bismuth iron oxide BiFeO3 (P6_3cm)
functional: r²SCAN+rVV10
K_0: 149 GPa
experimental value: BiFeO3 (R3c): bulk modulus = 100 GPa (powder, synchrotron XRD in a diamond anvil cell at room temperature)